DFT results

We ran DFT-PBEsol on Zr₂TaTiSi₄ [No. 6] (1 + 1 superlattice) and found that its volume per atom is 16.0 A^3/atom.

When TiVSiGe [No. 59] (1 + 1 superlattice) is calculated with DFT-PBEsol, the E_f is -0.42 eV/atom.

When MoVTeSSe₂ [No. 156] (2 + 2 superlattice) is calculated with DFT-r2SCAN, the computed energy gap is 0.00 eV.

When NbMoNi₆ [No. 11] (2 + 2 superlattice) is calculated with PET-OMat-S (machine-learned potential), the volume per atom is 12.1 A^3/atom.

We ran DFT-PBE on Ti4Ta2AlCrC4 [P-3m1] (2 + 2 superlattice) and found that its net magnetization is 0.20 μB per atom.

When a 2D sheet of WS₂ (tungsten disulfide) (two layers, turned 180°, S over W) is calculated with SevenNet-l3i5+D3(BJ) (machine-learned potential), the interlayer binding energy E_b of the two sheets is 0.531 J/m^2.

We ran DFT-PBE on LaLuTa₂O₈ [No. 2] (2 + 2 superlattice) and found that its volume per atom is 13.0 A^3/atom.

We ran DFT-PBEsol on PdPtAs₄ [No. 2] (1 + 1 superlattice) (remark: doubtful: the k-points may have missed a band edge, or a crossing of bands) and found that its electron effective mass is 0.20 m0.

We ran MACE-MPA-0+D3(BJ) (machine-learned potential) on WMoSe₂S₂ [No. 187] (2 + 2 superlattice) and found that its E_f is -0.81 eV/atom.

We ran DFT (LDA) on a sheet of TaS2 (two layers, turned 180°, S over S) and found that its density of states N(E) averaged over approximately E_F ± 0.2 eV is 0.490 states/eV per atom.

We ran AM05 on zinc-blende gallium antimonide (remark: doubtful) and found that its G_H is 30.37 GPa, its aggregate Young's modulus Y (VRH) is 75.71 GPa, its stiffness matrix element C11 is 78.62 GPa, its stiffness matrix element C12 is 35.37 GPa, its stiffness matrix element C44 is 38.12 GPa and its isotropic Poisson ratio (VRH) is 0.246. When it is measured, the shear modulus is 34.2 GPa (isotropic average of measured elastic constants), the Young's modulus is 88 GPa (zincblende, isotropic polycrystal average), the C11 is 88.39 GPa (single crystal, 298 K), the C12 is 40.3 GPa (at 298 K, from ultrasonic wave velocities), the C44 is 43.3 GPa (single crystal, 298 K, adiabatic) and the Poisson's ratio is 0.248 (isotropic average of measured elastic constants).

When ScInB2O6 [R-3] (1 + 1 superlattice) is calculated with MACE-MPA-0 (machine-learned potential), the G_H is 71.92 GPa, the aggregate Young's modulus Y (VRH) is 186.0 GPa, the max. Γ phonon freq. (computed cell) is 1161 cm⁻¹, the isotropic Poisson ratio (VRH) is 0.293, the polycrystalline longitudinal elastic wave velocity v_l is 7.523 km/s and the speed of sound (shear waves, polycrystal) is 4.071 km/s.

We ran PET-OMat-S (machine-learned potential) on Al₂SbAs [No. 29] (2 + 2 superlattice) and found that its E_f is -0.30 eV/atom.

We ran BLYP on InGaNAs [No. 25] and found that its volume per atom is 20.9 A^3/atom.

When Co₃SiGe [No. 187] (1 + 1 superlattice) is calculated with DFT-PBEsol, the crystallographic density D_x is 7.654 g/cm3, the mean nearest-neighbour distance is 2.255 Å, the a-axis lattice constant is 3.845 Å, the unit-cell parameter c is 4.702 Å, the average distance from Ge to its 3 nearest neighbors is 2.220 Å and the average distance from Si to its 3 nearest neighbors is 2.396 Å.

When ZrTiNb₂Si₄ [No. 59] (2 + 2 superlattice) is calculated with PET-MAD-S 1.6 (machine-learned potential), the volume per atom is 16.0 A^3/atom.

We ran HSE06@PBE on a sheet of InGaS2 (two layers, turned 180°, S over Ga) and found that its computed direct band gap is 2.289 eV.

We ran PET-MAD-S 1.6 (machine-learned potential) on HfTiN [Pmn21] and found that its bulk elastic modulus is 184 GPa.

When PdNiTe₄ [No. 10] is calculated with PET-OMat-S (machine-learned potential), the volume per atom is 24.1 A^3/atom.

We ran DFT-r2SCAN on Cs₂Ta₂Se₃S₃ [No. 156] (1 + 1 superlattice) and found that its E_f is -1.26 eV/atom.

When AgNi₂In [No. 123] is calculated with MACE-MPA-0 (machine-learned potential), the bulk elastic modulus is 120 GPa.

We ran DFT (LDA) on TiNiSi [No. 216] and found that its E_f is -0.84 eV/atom.

When a 2D sheet of MoSSe is calculated with vdW-DF-C09 (remark: doubtful), the E_vac − E_VBM is 5.44 eV.

When InGaSbBi [No. 160] (1 + 1 superlattice) is calculated with DFT-PBEsol, the volume per atom is 33.2 A^3/atom.

When TaWSiGe [No. 25] (2 + 2 superlattice) is calculated with PW91, the volume per atom is 16.3 A^3/atom.

We ran PET-MAD-S 1.6 (machine-learned potential) on Sc₂TaVAl₂As₂ [No. 6] (2 + 2 superlattice) and found that its E_f is -0.47 eV/atom.

When a 2D sheet of GeSb₂Se₄ (two layers, parallel, Se over a deeper Se) is calculated with rSCAN (remark: doubtful), the work function Φ is 5.85 eV.

When chalcopyrite copper gallium diselenide [No. 122] is calculated with B3LYP, the computed energy gap is 1.42 eV. Measurements on it find a band gap of 1.68 eV (chalcopyrite).

When K₂SnGeSb₂ [No. 156] (2 + 2 superlattice) is calculated with TPSS, the E_f is -0.31 eV/atom.

We ran optB86b-vdW on a sheet of MoTe2 (two layers, parallel, Te over Mo) and found that its computed direct band gap is 1.040 eV.

When MnFeCoNi₂ [No. 7] (2 + 2 superlattice) is calculated with DFT-PBE, the net magnetization is 1.73 μB per atom.

We ran rev-vdW-DF2 on MoReS₂Te₂ [No. 8] and found that its density of states N(E) averaged over approximately E_F ± 0.4 eV is 0.434 states/eV per atom.